ordered In0.5Ga0.5N (R3m, No. 160), uniaxial strain ∥ [0001]: -0.5%
functional: PBEsol
remark: doubtful: the gap is so narrow that the bands may be inverted
reciprocal of the direction-averaged inverse hole effective mass: 0.097 m_0

AlBN2 (R3m, No. 160)
functional: MS2
reciprocal of the direction-averaged inverse hole effective mass: 0.808 m_0

2H-ZnS, (0001) biaxial strain, ε = -3%
functional: PBEsol
reciprocal of the direction-averaged inverse hole effective mass: 0.428 m_0
G_VRH: 33.85 GPa
VRH Young's modulus: 90.56 GPa
elastic tensor component C11: 140.8 GPa
elastic tensor component C12: 74.70 GPa
expt.: unstrained ZnS (P63mc): hole mass = 1.4 m_e (along c, top), shear modulus = 33.3 GPa (single crystal), Young's modulus = 87.3 GPa (single crystal), C11 = 122 GPa (single crystal, ultrasonic); unstrained ZnS (wurtzite (2H), P63mc): C12 = 60 GPa (single crystal, 298 K)

Ca2PI (R-3m)
functional: PBEsol
reciprocal of the direction-averaged inverse hole effective mass: 0.639 m_0
G_VRH: 23.14 GPa
VRH Young's modulus: 57.37 GPa
elastic tensor component C11: 76.11 GPa
elastic tensor component C12: 21.34 GPa
elastic tensor component C13: 20.50 GPa

α-Zr2N2S, (0001)-plane biaxial strain: +2%, cell clamped out of plane
functional: PBEsol
reciprocal of the direction-averaged inverse hole effective mass: 0.432 m_0
ΔE vs. the undeformed cell: 14.44 meV/atom
direction-averaged in-plane stress σ_ip (positive for tension): 7.779 GPa

ordered Mg0.5Zn0.5Se (P3m1, No. 156), (0001) biaxial strain, ε = -0.5%
functional: PBE
reciprocal of the direction-averaged inverse hole effective mass: 0.346 m_0

rocksalt KF
functional: PBE
remark: doubtful
reciprocal of the direction-averaged inverse hole effective mass: 2.954 m_0

cubic BAs (F-43m, No. 216), (001) biaxial strain, ε = +1%
functional: PBEsol
reciprocal of the direction-averaged inverse hole effective mass: 0.223 m_0
G_VRH: 125.1 GPa
VRH Young's modulus: 285.5 GPa
ΔE vs. the undeformed cell: 2.532 meV/atom
direction-averaged in-plane stress σ_ip (positive for tension): 3.002 GPa
expt.: unstrained BAs (cubic, F-43m): Young's modulus = 388 GPa (single crystal); unstrained BAs (zincblende, F-43m): shear modulus = 128 GPa (single crystal, averaged)

NaLi2Bi (Fm-3m), on the lattice of NaLi2Sb
functional: PBEsol
reciprocal of the direction-averaged inverse hole effective mass: 0.136 m_0

zincblende GaP (F-43m, No. 216)
functional: PBEsol
reciprocal of the direction-averaged inverse hole effective mass: 0.206 m_0
G_VRH: 53.03 GPa
VRH Young's modulus: 131.7 GPa
elastic tensor component C11: 134.5 GPa
elastic tensor component C12: 60.26 GPa
expt.: hole mass = 0.6 m_e (weighted average), shear modulus = 55.3 GPa (isotropic average of measured elastic constants), Young's modulus = 139 GPa (polycrystal, 298 K), C11 = 140.5 GPa (cubic), C12 = 62.53 GPa (single crystal, 300 K)

ordered Ga0.75Al0.25N (I-42m, No. 121)
functional: PBEsol+D3(BJ)
reciprocal of the direction-averaged inverse hole effective mass: 0.475 m_0

zincblende BP, sheared by +2.25% between the [110] and [001] axes
functional: r²SCAN+D4
reciprocal of the direction-averaged inverse hole effective mass: 0.278 m_0
ΔE vs. the undeformed cell: 3.682 meV/atom
shear stress σ_s: 4.561 GPa

zincblende AlAs (F-43m, No. 216)
functional: LDA
reciprocal of the direction-averaged inverse hole effective mass: 0.223 m_0

K2NiF4-type Sr2TiO4, (001) biaxial strain, ε = -2%
functional: r²SCAN
reciprocal of the direction-averaged inverse hole effective mass: 1.435 m_0
ΔE vs. the undeformed cell: 10.65 meV/atom
direction-averaged in-plane stress σ_ip (positive for tension): -6.267 GPa

MgZn2Te3 (P3m1, No. 156), fixed MgCd2Te3 cell
functional: PBEsol
reciprocal of the direction-averaged inverse hole effective mass: 0.190 m_0

ordered Mg0.5Hg0.5S (P-4m2, No. 115), uniaxial strain ∥ [001]: -2%
functional: PBE+D3(BJ)
reciprocal of the direction-averaged inverse hole effective mass: 0.345 m_0
ΔE vs. the undeformed cell: 0.606 meV/atom
uniaxial stress σ (positive in tension): -0.384 GPa